Calculated properties

| compound | symmetry | system | theory | remark | result | observed |
|---|---|---|---|---|---|---|
| In6Se7 | P21/m | - | r2SCAN+rVV10 | - | net magnetization 0.0 μ_B/atom | - |
| monoclinic SrBiO3 | - | - | r2SCANh | - | calculated minimum direct band gap 2.16 eV; calculated Eg^SOC 1.22 eV; density 7.46 g/cm³; decomposition energy (negative if stable) 4 meV atom⁻¹ | - |
| MgAl2GeN4 | Pmn21 | gap: HSE06, wavelength: 589, thickness: 500 | r2SCAN with independent particles and HSE06's gap, where absorption reaches 1 per μm | - | optical absorption edge taken at α = 1 μm⁻¹ 4.92 eV | - |
| CsLa2CuSe4 | Cmcm | - | HSE06 | - | calculated E_gap 1.8 eV | - |
| Mo5GaC2 | Immm | - | r²SCAN | - | formation energy 0.0 eV/atom | - |
| ScGaO3 | Pnma | - | r²SCAN | - | density 5.40 g/cm³; decomposition energy (negative if stable) 56 meV atom⁻¹; cohesive energy per atom 5.99 eV/atom | - |
| AgCd2GaS4 | Pmn21 | - | derived from AMSET without the carriers' screening of phonons (r2SCAN's bands fitted to HSE06's, with spin-orbit coupling), and from the phonons' Boltzmann equation (r2SCAN) | - | dimensionless figure of merit at 600 K, optimised over electron concentration, with the phonon thermal conductivity scaled from 300 K 0.206 | - |
| YInO3 | P63cm | - | r2SCAN+rVV10 | - | modulus of rigidity (G) 64 GPa; modulus of elasticity 170 GPa | - |
| Sc5Ge2Bi2 | Cmce | - | linear response in r2SCAN | - | λ 0.20 | - |
| AlTaO4 | Pbcn | - | r²SCAN | - | V/N 10 Å³ per atom | volume = 10.06 Å³/atom (diffraction) |
| ZnFe2Cl8 | C2/m | - | r2SCAN+U+rVV10 | - | formation energy -1.1 eV/atom | - |
| CaScO(BO3) | Pnma | - | GW (G0W0@r2SCAN) | - | calculated E_gap 7.4 eV | - |
| CaGeO3 wollastonite | P-1 | - | HSE06 | - | lattice thermal conductivity κa at room temperature (Boltzmann transport, HSE06 hybrid functional) 2.92 W/(m K); b-axis lattice thermal conductivity at room temperature (HSE06, phonon BTE) 2.99 W/(m K); component of the lattice thermal conductivity tensor along c at room temperature (DFT-HSE06, BTE) 2.48 W/(m K); phonon mean free path at 50% cumulative lattice thermal conductivity at room temperature (BTE, HSE06) 38.7 nm; orientation-averaged phonon thermal conductivity at room temperature excluding phonon-isotope scattering (BTE with the HSE06 hybrid functional) 2.81 W/(m K); Γ_4ph/Γ_total of heat-carrying modes (300 K, BTE, HSE06) 13.7 % | - |
| Fe3Pd4 | C2/m | (001) surface plane | r²SCAN | - | surface formation energy 1.8 J m⁻² | - |
| Ca3Ag4 | R-3 | - | r²SCAN | - | density 5.38 g/cm³; decomposition energy (negative if stable) 32 meV atom⁻¹; cohesive energy per atom 2.80 eV/atom; density of states at the Fermi level 0.41 per eV per atom | - |
| AsTeSe | C2/m | - | r2SCAN+rVV10 | - | density 5.72 g/cm³; decomposition energy (negative if stable) 63 meV atom⁻¹; cohesive energy per atom 2.77 eV/atom; density of states at the Fermi level 0.06 per eV per atom | - |
| HfTiInN | P-3m1 | - | HSE06 | - | calculated E_gap 0.0 eV | - |
| Mn3Cr2Ge3O12 garnet | - | - | r2SCAN+U | - | density 5.16 g/cm³; decomposition energy (negative if stable) 10 meV atom⁻¹ | density = 5.197 g/cm³ (garnet, X-ray density) |
| Y4O4S3 | Amm2 | - | HSE06 | - | calculated E_gap 3.1 eV | - |
| KNa2P | Pmmn | - | HSEsol | - | net magnetization 0.0 μ_B/atom | - |
| Li2BaGeSe4 | I-42m | - | r²SCAN | - | net magnetization 0.0 μ_B/atom | - |
| Zr8O3N | C2/m | - | r²SCAN | without scattering by electrons; metallic, and in good metals electrons carry most of the heat; the lattice part leaves out scattering by electrons, so may be too high | lattice thermal conductivity κa at room temperature from r2SCAN BTE calculations 13.50 W/(m K); κph(300 K) parallel to b from the Peierls–Boltzmann equation at the r²SCAN level 16.57 W/(m K); lattice contribution to the c-axis thermal conductivity at room temperature from Boltzmann transport theory at the r2SCAN level 15.34 W/(m K); Tr(κL)/3 of the isotopically pure material at room temperature (BTE, r2SCAN functional) 16.21 W/(m K); lattice thermal conductivity along the most conductive direction at room temperature (BTE, r2SCAN) 16.57 W/(m K) | - |
| Cu2SiS3 | Cmc21 | - | r2SCAN with the gap of HSE06, with independent particles | - | highest principal refractive index n_max (1310 nm) 2.75 | - |
| Sr3In | P63/m | - | r²SCAN | - | B0 17 GPa | - |